ordered Cd0.5Zn0.5Se [R3m, #160]
functional: DFT (PBE)
calculated Eg: 0.82 eV
observed: Cd0.5Zn0.5Se (alloy, F-43m): band gap 2.1 eV (experimental value quoted from Adachi's 2009 compilation)

BaSnS2 [P21/c, #14], +2% uniaxial deformation along [010], cell otherwise fixed
functional: HSE06@PBE
calculated Eg: 2.20 eV
observed: unstrained BaSnS2 (monoclinic, P21/c): band gap 2.4 eV

ordered GeS0.25Se0.75 [Pm, #6], +3.6% uniaxial deformation along [100], cell otherwise fixed
functional: HSE06@PBE
calculated Eg: 1.69 eV
observed: GeS0.25Se0.75 (alloy, Pnma): band gap 1.27 eV (nanostructure, diffuse reflectance)

B4 magnesium selenide
functional: HSE06@PBE
calculated Eg: 3.58 eV
observed: MgSe (zinc blende, F-43m): band gap 4.05 eV (300 K)